Simulation summary

formula & space group & case & functional & result & experiment \\
\hline
cubic K$_{2}$CaPbBr$_{6}$ & Fm$\bar{3}$m & - & HSE06 & unit-cell parameter a 11.65 Å; density ρ 3.384 g/cm^3; average distance from each atom to its closest neighbor 3.118 Å & - \\
α-CF$_{4}$ & C2/c & +0.5% biaxial strain in the (001) plane & HSE06+D3 & unit-cell parameter a 8.563 Å; b-axis length 4.325 Å; lattice parameter c 8.392 Å; density ρ 2.166 g/cm^3; average distance from each atom to its closest neighbor 1.326 Å; minimum first-shell coordination distance d$_{min}$ of C 1.325 Å & CF4 (C2/c): a = 8.435, b = 4.32, c = 8.48 Å (diffraction, on the paper's own axes) \\